Calculated properties

vdW-DF2 predicts that CaCu2Au3 (P6/mmm) has an atomic volume of 21.2 Å³/atom. MS1 predicts that BaPdO₃ (No. 186) (remark: doubtful) has a reciprocal of the direction-averaged inverse hole effective mass of 3.332 m_e. optB86b-vdW predicts that H2SeCl (P1) (at 2 GPa) has an atomic volume of 16.3 Å³/atom. DFT-HSE06 gives TaSi (I41md) (on the lattice of TaAs) a lowest optical phonon frequency at Γ (imaginary shown as negative) of 92.68 1/cm. DFT (LDA) predicts that In4SeS3 (Cm) (+1% biaxial strain in the (100) plane, other dimensions held) has an E(ε) − E(0) of 1.656 meV/atom and an average in-plane stress (tensile positive) of 0.995 GPa. MS2 gives ScRh₂CuB (No. 123) a density of states N(E) averaged over approximately EF ± 0.2 eV of 0.317 states/eV per atom. SevenNet-l3i5 (machine-learned potential) gives Ta4W3 (P6/mmm) an atomic volume of 18.0 Å³/atom. PET-OMAD-S (machine-learned potential) gives SrWO₄ (No. 13) (remark: without LO-TO splitting) an ω_max(Γ) of 881 1/cm. Experimentally, SrWO4 (I41/a) has a highest zone-centre phonon of 921 cm⁻¹ (room-temperature Raman scattering). DFT-PBEsol predicts that Pt₃Ag₂Cu (No. 164) has a single-crystal elastic constant C33 of 306.7 GPa, a single-crystal elastic constant C44 of 42.69 GPa, a polycrystalline Poisson's ratio ν (Hill average) of 0.351, a longitudinal wave velocity of the polycrystalline aggregate of 4.316 km/s, a transverse acoustic velocity vT in polycrystalline form of 2.067 km/s and a Debye characteristic temperature from elastic data of 281.4 K. DFT-HSE06 gives ordered AgNa₀.₅Li₀.₅ZnSe₂ (No. 21) a calculated min. direct gap of 2.248 eV. r2SCAN+SOC gives NiGa2Al6 (P-62m) a density of states N(E) averaged over approximately EF ± 0.2 eV of 0.203 states/eV per atom. DFT (LDA) predicts that HgSb₂F₈ (No. 12) has a reciprocal of the direction-averaged inverse hole effective mass of 1.762 m_e.